DFT results

| compound | symmetry | case | theory | remark | result | expt. |
|---|---|---|---|---|---|---|
| monoclinic Mg₃Te₂S | Cc | (001) biaxial strain, ε = +0.75% | LDA | - | E_strained − E_unstrained 0.755 meV/atom; ⟨σ_∥⟩ (tension positive) 0.574 GPa | - |
| orthorhombic Mn-Cu-Pt-Au compound MnCuPtAu | Pmmm | - | GGA-PBEsol | - | net magnetic moment μ 0.00 μ_B/atom | - |
| rhombohedral Zr-Cu-Ni-Ga compound ZrCu₃NiGa | R3m | - | GGA-PBEsol | doubtful: the cell and its end members may not have kept one structure | energy of mixing ΔE_mix (reference states: ZrNi₄Ga and ZrCu₄Ga, both in space group F-43m) -40.96 meV/atom | - |
| tetragonal CaCoRuGe₂ (calcium cobalt ruthenium germanide) | I-4m2 | - | r²SCAN | - | cell length a 4.091 angstrom; unit-cell parameter c 10.20 angstrom; density 6.716 g cm⁻³; avg. NN distance r_NN 2.538 angstrom | - |
| tetragonal Ti-Ir-Rh-In compound TiIrRhIn | I-4m2 | - | GGA-PBEsol | - | θ_D from the mean sound velocity 363.1 K | - |
| monoclinic VCu₂LiS₃Se | Cm | - | r²SCAN | - | heat of formation -0.88 eV per atom | - |
| tetragonal LiMg₂AlO₄ (lithium magnesium aluminum oxide) | I-42m | - | r²SCAN+D3(BJ)-ATM | - | average electronic part of the relative permittivity 2.745; polarization-averaged long-wavelength refractive index 1.657; birefringence Δn (n_e − n_o) 0.014 | - |
| rhombohedral perovskite GaLaO₃ | - | uniaxial [0001] strain of -1% | GGA-PBEsol | - | mean atomic volume 11.6 A^3/atom | unstrained GaLaO3 (R-3c): volume 11.91 Å³/atom (diffraction) |